{"formula": "BrGe2N", "sg": "Pmn21, No. 31", "xc": "HSE06@PBE", "calculated band gap [eV]": 1.28}
{"formula": "FH3MgZn", "sg": "Cm, No. 8", "xc": "GGA-PBE", "formation enthalpy [eV atom⁻¹]": -0.69}
{"formula": "TaNI", "sg": "P3m1", "xc": "PBE+D3(BJ)", "calculated band gap [eV]": 0.00}
{"formula": "CuNiZn2(1 1 0)", "sg": "Pmmm, No. 47", "case": "8.3-Å-thick slab", "xc": "GGA-PBEsol", "average nearest-neighbor distance [Å]": 2.490, "distance between the top and bottom atomic planes of the slab [Å]": 6.551, "minimum distance between any two atoms [Å]": 2.438}
{"formula": "CsGaTe2", "sg": "C2/c, No. 15", "xc": "PET-OMat-S+D3(BJ) (machine-learned potential)", "formation enthalpy [eV atom⁻¹]": -0.70}
{"formula": "Cl2P2TiZr", "sg": "Pm, No. 6", "case": "2D sheet, 3 layers thick", "xc": "HSE06 hybrid DFT", "remark": "doubtful: the run may have ended in a false, metastable or unconverged electronic or spin state", "calculated band gap [eV]": 1.14}
{"formula": "CuO2Sn", "sg": "P4mm, No. 99", "xc": "PBE+D3(BJ)", "DOS near E_F (about ±0.2 eV) [states/eV per atom]": 0.461, "average v_F [10⁵ m/s]": 3.223}
{"formula": "OsO2", "sg": "P42/mnm", "xc": "GGA-PBEsol", "remark": "doubtful", "average nearest-neighbor distance [Å]": 1.953}
{"formula": "CMo2N2Nb", "sg": "P3m1, No. 156", "case": "neutral Mo monovacancy (next to 6 N), 24-atom simulation cell", "xc": "DFT-LDA", "DOS near E_F (about ±0.4 eV) [states/eV per atom]": 0.362}
{"formula": "As2Ga3N(1 0 0)", "sg": "Imm2, No. 44", "case": "7.5-Å-thick slab", "xc": "MACE-MPA-0 (machine-learned potential)", "surface energy γ [J/m²]": 0.41}
{"formula": "Ag2S", "sg": "Cmcm, No. 63", "xc": "PBE+D3(BJ)", "remark": "doubtful: it includes the strain energy of another functional's geometry", "formation enthalpy [eV atom⁻¹]": -0.03, "experimental value": "Ag2S (α): formation enthalpy -32.6 kJ/mol (298.15 K)"}
{"formula": "Cu2Zn", "sg": "I4/mmm, No. 139", "xc": "GGA-PBEsol", "DOS near E_F (about ±0.4 eV) [states/eV per atom]": 0.285}
{"formula": "AlN6Sc3Y2(0 1 0)", "sg": "C2/m, No. 12", "case": "9.7-Å-thick slab", "xc": "GGA-PBE", "CBM depth below vacuum [eV]": 2.01}
{"formula": "MgO6V2", "sg": "C2/m, No. 12", "case": "neutral vanadium monovacancy, 27-atom simulation cell", "xc": "LDA+U", "total spin magnetic moment of the cell [Bohr magnetons]": 0.999, "highest spin magnetic moment among all atomic sites [Bohr magnetons]": 0.746}
{"formula": "Al3Ga2InN6", "sg": "P1, No. 1", "case": "Fe-on-Al substitution (site 2 of 3), 1 out of 9", "xc": "r2SCAN+rVV10", "total spin magnetic moment of the cell [Bohr magnetons]": 5, "highest spin magnetic moment among all atomic sites [Bohr magnetons]": 3.624}
{"formula": "Zr2Fe", "sg": "I4/mcm", "xc": "r2SCAN meta-GGA", "lattice parameter a [Å]": 6.227, "lattice parameter c [Å]": 5.746, "experimental value": "a = 6.369, c = 5.591 Å (powder X-ray diffraction)"}
{"formula": "L12 Fe3Pt(1 1 1)", "case": "6.4-Å-thick slab", "xc": "GGA-PBE", "remark": "doubtful: it includes the strain energy of another functional's geometry", "surface energy γ [J/m²]": 1.84}
{"formula": "GaIn5P6", "sg": "P-4m2, No. 115", "case": "neutral In monovacancy (site 3 of 3), 24-atom simulation cell", "xc": "DFT-LDA", "remark": "doubtful: the moment doesn't fit the electron count, so bands are partly filled on this k-mesh", "total spin magnetic moment of the cell [Bohr magnetons]": 1.226, "highest spin magnetic moment among all atomic sites [Bohr magnetons]": 0.241}
{"formula": "κ-Hf9SW4", "case": "neutral S self-interstitial, relative to the pure elements, supercell of 28 atoms", "xc": "PBE+rVV10L", "remark": "doubtful: it includes the strain energy of another functional's geometry", "E_form [eV]": -2.40}
{"formula": "AlBN2", "sg": "R3m, No. 160", "xc": "GGA-PBE", "calculated E_g^dir [eV]": 3.954}
{"formula": "ordered GaTe0.5Se0.5", "sg": "P-3m1, No. 164", "xc": "HSE06 hybrid DFT", "calculated band gap [eV]": 1.13, "experimental value": "GaTe0.5Se0.5 (alloy, monoclinic, C2/m): band gap 1.8 eV (nanostructure, photoluminescence)"}
{"formula": "LiNaSb2Se4(0 1 0)", "sg": "Cm, No. 8", "case": "14.3-Å-thick slab", "xc": "DFT-LDA", "CBM depth below vacuum [eV]": 4.64}
{"formula": "InN3Sc2", "sg": "Immm, No. 71", "xc": "HSE06 hybrid DFT", "calculated band gap [eV]": 2.28}
{"formula": "stishovite (O2Si)", "case": "(1 1 0) surface, 5.9-Å-thick slab", "xc": "r2SCAN+D4", "calculated E_g^dir [eV]": 5.012, "experimental value": "bulk O2Si (P42/mnm): optical gap 8.75 eV (single crystal, 290 K, optical absorption threshold)"}